Computed values

wurtzite GaN with Si on 6.25% of the cation sites and compensating vacancies on 2.08% of the cation sites (stress-free, one quasi-random Ga44Si3N48 cell) was studied in r2SCAN+rVV10 (remark: not checked against measurements), where its a equals 3.161 Å and its cell parameter c equals 5.154 Å.
Within hybrid DFT (HSE06), wurtzite ZnO:Li (8.33% of cation sites) with compensating O vacancies (4.17% of O sites) (relaxed lattice parameters and positions (zero stress), one Zn44Li4O46 SQS, no configurational averaging) (remark: not checked against measurements) is found to have an a of 3.254 Å and a cell parameter c of 5.230 Å.
Within DFT (r2SCAN), AlN, layered hexagonal, buckling suppressed by constraint, cation-site dopants Mg (4.17%) and Zr (4.17%) (relaxed lattice parameters and positions (zero stress), one Al44Mg2Zr2N48 SQS, no configurational averaging) (remark: not checked against measurements) is found to have an a of 3.325 Å and a cell parameter c of 4.184 Å.
a (111) superlattice of perovskite SrTiO3 and LaAlO3 (2 and 2 cation planes in turn, stress-free, space group P1, pseudocubic axes a ≤ b ≤ c) was studied in DFT (PBEsol) (remark: not checked against measurements; functionals give different space groups), where its lattice constant a equals 3.835 Å, its cell parameter along the b axis equals 3.836 Å, its unit-cell edge length c equals 3.836 Å, its volume per f.u. equals 56.43 Å^3, its mean octahedron–anion–octahedron bond angle equals 168.4 degrees and its largest departure of a unit-cell angle from 90° equals 0.1 degrees.
Experimentally, Cu3Mg2Si (P63/mmc) has a = 5, c = 7.87 Å (MgZn2 type (C14)). Laves phase Cu3Mg2Si was studied in DFT (r2SCAN), where its lattice constant a equals 4.974 Å and its cell parameter along the c axis equals 7.820 Å.
Within DFT (PBEsol), rock salt-type AlN:Mg,Ti (16.7% Mg, 16.7% Ti, relative to all cations) (relaxed lattice parameters and positions (zero stress), one Al32Mg8Ti8N48 SQS, no configurational averaging) (remark: not checked against measurements) is found to have an a of 4.122 Å.
Within DFT (PBEsol), an anatase cell of 8 TiO2 units with scandium replacing 2 of the titanium atoms and 2 Li in the interstices (lowest-energy config. found, stress = 0, SG P-1, ideal anatase axes, a ≤ b) (remark: not checked against measurements; functionals give different space groups) is found to have a lattice constant a of 3.878 Å, a cell parameter along the b axis of 3.909 Å, a unit-cell edge length c of 9.503 Å, a volume per f.u. of 36.01 Å^3 and a largest departure of a unit-cell angle from 90° of 0.5 degrees.
In experiments on MoP (P-6m2), a = 3.222, c = 3.191 Å (hexagonal). MoP (P-6m2) was studied in DFT (PBEsol), where its lattice constant a equals 3.2068 Å and its cell parameter along the c axis equals 3.1735 Å.
wurtzite AlN with La on 8.33% of the cation sites ((0001) film at -3% biaxial strain, one quasi-random Al44La4N48 cell) was studied in DFT-LDA (remark: not checked against measurements), where its a equals 3.067 Å and its cell parameter c equals 5.141 Å.
When Al2Au (Fm-3m) is measured, a = 6.01 Å (fluorite type). Within DFT (PBEsol), purple plague (Al2Au) is found to have a lattice constant a of 6.0027 Å.
Experimentally, Rh5Sc3B2 (P4/mbm) has a = 9.419, c = 3.085 Å (diffraction). Rh5Sc3B2 (P4/mbm) was studied in DFT (r2SCAN), where its lattice constant a equals 9.447 Å and its cell parameter along the c axis equals 3.091 Å.
Within DFT (PBEsol), Al-doped rutile TiO2 with 2 Al replacing Ti and 1 O vacancy per 16 formula units (lowest arrangement found, (101) film at 0% biaxial strain, space group Cm, the ideal rutile cell's axes) (remark: not checked against measurements; functionals give different space groups; for one orientation of the dopants) is found to have a lattice constant a of 4.580 Å, a cell parameter along the b axis of 4.580 Å, a unit-cell edge length c of 2.933 Å, a volume per f.u. of 30.76 Å^3 and a largest departure of a unit-cell angle from 90° of 1.1 degrees.
TiO2 (rutile) ((100) film strained 50% of the way to the lattice of MoO2, space group C2, the ideal rutile cell's axes) was studied in DFT (PBEsol) (remark: not checked against measurements; its symmetry isn't settled), where its lattice constant a equals 4.580 Å, its cell parameter along the b axis equals 4.719 Å, its unit-cell edge length c equals 2.856 Å and its volume per f.u. equals 30.87 Å^3.
As measured, Fe4LaP12 (Im-3) has a = 7.832 Å (powder). Within DFT (r2SCAN), Fe4LaP12 (Im-3) is found to have a lattice constant a of 7.805 Å.
Within DFT (r2SCAN), Er-substituted GaN in the zinc blende structure, with an Er cation site fraction of 8.33% (relaxed lattice parameters and positions (zero stress), one Ga44Er4N48 SQS, no configurational averaging) (remark: not checked against measurements) is found to have an a of 4.557 Å.
Within DFT (r2SCAN), cubic rocksalt (B1) AlN with 4.17% dysprosium substitution on the cation sublattice (relaxed lattice parameters and positions (zero stress), one Al46Dy2N48 SQS, no configurational averaging) (remark: not checked against measurements) is found to have an a of 4.092 Å.
wz-AlN:Mg,Si with 8.33% Mg and 8.33% Si as percentages of all cation sites ((0001) film, biaxial strain ε = +3%, one quasi-random cation arrangement in an Al40Mg4Si4N48 cell) was studied in DFT (PBEsol) (remark: not checked against measurements), where its a equals 3.212 Å and its cell parameter c equals 4.888 Å.
In experiments on HfB12 (Fm-3m), a = 7.377 Å. HfB12 (Fm-3m) was studied in DFT (r2SCAN), where its lattice constant a equals 7.372 Å.
polar Pca2₁ Hf0.5Zr0.5O2 containing Al on 6.25% of cation sites together with compensating O-site vacancies on 1.56% of O sites (relaxed lattice parameters and positions (zero stress), one Hf15Zr15Al2O63 SQS, no configurational averaging) was studied in DFT (PBEsol) (remark: not checked against measurements), where its a equals 5.230 Å, its unit-cell edge b equals 5.014 Å and its cell parameter c equals 5.045 Å.
Within DFT (r2SCAN), Si-doped wurtzite Al0.75Sc0.25N with Si on 12.5% of cation sites and charge-compensating vacancies on 4.17% of cation sites (relaxed lattice parameters and positions (zero stress), one Al28Sc12Si6N48 SQS, no configurational averaging) (remark: not checked against measurements) is found to have an a of 3.227 Å and a cell parameter c of 4.928 Å.
Experiment gives Ta (bcc, Im-3m) at ambient pressure a = 3.3 Å (bulk). Ta (Im-3m) (P = 8 GPa, hydrostatic and constant) was studied in DFT (r2SCAN), where its lattice constant a equals 3.262 Å.
Within DFT-LDA, anatase TiO2 with 1 Si for Ti in 8 formula units (stress-free, space group P-42m, the ideal anatase cell's axes a ≤ b) (remark: not checked against measurements) is found to have a lattice constant a of 3.701 Å, a cell parameter along the b axis of 3.701 Å, a unit-cell edge length c of 9.406 Å and a volume per f.u. of 32.20 Å^3.
Within DFT-LDA, perovskite-phase LaAlO3 ((001)-oriented film under -2% biaxial strain, space group I4/mcm, pseudocubic setting with a ≤ b) (remark: not checked against measurements) is found to have a lattice constant a of 3.673 Å, a cell parameter along the b axis of 3.673 Å, a unit-cell edge length c of 3.819 Å, a volume per f.u. of 51.53 Å^3 and a mean octahedron–anion–octahedron bond angle of 170.6 degrees.
Within DFT (PBEsol), anatase TiO2 ((001) film strained 50% of the way to the lattice of SrRuO3, space group I41/amd, the ideal anatase cell's axes a ≤ b) (remark: not checked against measurements) is found to have a lattice constant a of 3.835 Å, a cell parameter along the b axis of 3.835 Å, a unit-cell edge length c of 9.321 Å and a volume per f.u. of 34.27 Å^3.
Gd-doped layered hexagonal GaN (16.7% of cation sites, layers held flat) (wz (0001) in-plane lattice, ε∥ = -3%, 1 SQS, Ga40Gd8N48) was studied in DFT (r2SCAN) (remark: not checked against measurements), where its a equals 3.199 Å and its cell parameter c equals 6.048 Å.
Experiment gives Al (Fm-3m) a = 4.05 Å (fcc, 298 K, X-ray diffraction). Within RPBE, Al is found to have a lattice constant a of 4.0656 Å.
Within DFT-LDA, Al0.75Sc0.25N (wurtzite), O content 6.25% of anion sites, compensating cation vacancies 2.08% of cation sites ((0001) film, biaxial strain ε = +1%, one quasi-random cation arrangement in an Al35Sc12N45O3 cell) (remark: not checked against measurements) is found to have an a of 3.235 Å and a cell parameter c of 4.890 Å.
Within DFT (PBEsol), wurtzite-type GaN with yttrium substituted on 16.7% of the cation sites ((0001) film, biaxial strain ε = -3%, one quasi-random cation arrangement in a Ga40Y8N48 cell) (remark: not checked against measurements) is found to have an a of 3.189 Å and a cell parameter c of 5.378 Å.
zinc blende ZnO with Sr on 4.17% of the cation sites (stress-free, one quasi-random Zn46Sr2O48 cell) was studied in DFT (r2SCAN) (remark: not checked against measurements), where its a equals 4.588 Å.
O-deficient orthorhombic Pca2_1 ZrO2 with uncompensated vacancies on 1.56% of the O sites ((111) film under -2% biaxial epitaxial strain, Zr32O63 cell) was studied in r2SCAN+rVV10 (remark: not checked against measurements), where its a equals 5.220 Å, its unit-cell edge b equals 5.025 Å and its cell parameter c equals 5.041 Å.
Within DFT (r2SCAN), rock salt-type GaN:Mg,Nb (4.17% Mg, 2.08% Nb, relative to all cations) (relaxed lattice parameters and positions (zero stress), one Ga45Mg2NbN48 SQS, no configurational averaging) (remark: not checked against measurements) is found to have an a of 4.231 Å.
zinc blende Al0.75Sc0.25N with B on 2.08% of the cation sites (stress-free, one quasi-random Al35Sc12BN48 cell) was studied in DFT-LDA (remark: not checked against measurements), where its a equals 4.442 Å.